anti-Ruddlesden–Popper Ca4As2O (I4/mmm) by PET-MAD-S 1.6 (machine-learned potential) -> volume per atom 22.6 A^3/atom
BePbSb2 (I-42d), +1% biaxial strain parallel to (100) by HSEsol -> volume per atom 28.5 A^3/atom
SrCu2P4 (I4/mmm) by PBEsol -> volume per atom 18.1 A^3/atom
Zn2STe (R3m), +3% biaxial strain parallel to (10-10) by PBEsol -> volume per atom 24.3 A^3/atom
A15 Ta3Au (Pm-3n) by SCAN+rVV10 -> volume per atom 17.1 A^3/atom; vs measured: volume = 17.78 Å³/atom (diffraction)
Ga3NAs2 (P3m1) by MS-PBEl -> volume per atom 19.2 A^3/atom
Zr2AgAuZn2 (P-6m2), at 5 GPa by SOGGA -> volume per atom 16.4 A^3/atom
RuPdSi2 (P4/mmm) by SG4 -> volume per atom 13.0 A^3/atom
BaMg2O3 (Immm) by MS0 -> volume per atom 13.2 A^3/atom
ZrNI (P4/nmm) by rVV10 -> volume per atom 22.6 A^3/atom
Ca2SiSe4 (Ama2) by r2SCAN -> volume per atom 26.1 A^3/atom
Al2GaP3 (R3) by PBEsol -> volume per atom 20.4 A^3/atom